DFT results

PSeCl (space group P3m1)
functional: rVV10
electron band mass: 0.38 m₀

Hf2RuCu (space group Fm-3m, cubic)
functional: hybrid DFT (HSE06)
E_form: -0.48 eV per atom

TiAgAl6 (space group P4/mmm)
functional: rMS-RPBEl
density of states N(E) averaged over approximately E_F ± 0.2 eV: 0.586 states/eV per atom

HfW (space group P2_1/m, monoclinic), in the TiW lattice
functional: TM
density of states N(E) averaged over approximately E_F ± 0.2 eV: 0.886 states/eV per atom
average Fermi velocity: 4.494 10⁵ m/s

ReAlSn (space group I4mm)
functional: DFT (r2SCAN)
electron band mass: 0.40 m₀

Ag2PbSTe2 (space group Cmc2_1, orthorhombic)
functional: SCAN+rVV10
remark: doubtful: it includes the strain energy of another functional's geometry
E_form: -0.05 eV per atom

FeIr3 (space group P4/mmm), +1.2% biaxial strain in the (110) plane
functional: AM05
density of states N(E) averaged over approximately E_F ± 0.4 eV: 1.114 states/eV per atom
highest spin magnetic moment among all atomic sites: 2.388 Bohr magnetons

wolframite-type ScNbO4 (space group P2/c), on the lattice of InNbO4
functional: vdW-DF
calculated VBM–CBM gap: 3.39 eV
measured: unstrained ScNbO4 (monoclinic wolframite-type, P2/c): band gap 4.8 eV (powder, UV-vis diffuse reflectance)

Mg2TiPb (space group C2/m, monoclinic)
functional: r2SCAN+SOC
average volume per atom: 20.4 Å³ per atom

InAl2P3 (space group Pmn2_1, orthorhombic)
functional: r2SCAN+D3(BJ)
remark: doubtful: it includes the strain energy of another functional's geometry
E_form: -0.59 eV per atom

IrGaAl2 (space group Cmcm, orthorhombic)
functional: DFT (r2SCAN)
density of states N(E) averaged over approximately E_F ± 0.2 eV: 0.238 states/eV per atom

L12 Fe3Ga
functional: DFT-PBEsol
average volume per atom: 11.6 Å³ per atom
measured: volume 12.67 Å³/atom (diffraction)